crystal	symmetry	system	measured	functional	remark	result
Nb4RuAlC2	No. 187	-	-	PBEsol	-	bulk modulus B0 218 GPa
Zr2WIn	No. 123	-	-	HISS	-	lowest q = 0 optical phonon frequency ν_opt (minus sign if imaginary) 117.8 cm^-1
NiAl	Pmmn	-	-	LDA	-	density of states N(E) averaged over approximately EF ± 0.4 eV 0.429 states/eV per atom; total energy with respect to the CsCl structure type 68.41 meV/atom
VPd2Pt	No. 123	-	-	HISS	-	shear sound speed (polycrystalline) 2.499 km/s; elastic-constant Debye temperature TD 339.0 K
Sn3Te	No. 123	-	-	HSE06	doubtful: it includes the strain energy of another functional's geometry	heat of formation -0.03 eV per atom
Ag	Fm-3m	-	volume 17.05 Å³/atom (293 K, diffraction)	AM05	-	volume 16.6 Å³/atom
La2PdCuGe2	No. 187	pressurized to 3 GPa	-	r²SCAN	-	volumetric change -3.274 %
Ge2C3	No. 12	-	-	HSE06	-	volume 10.7 Å³/atom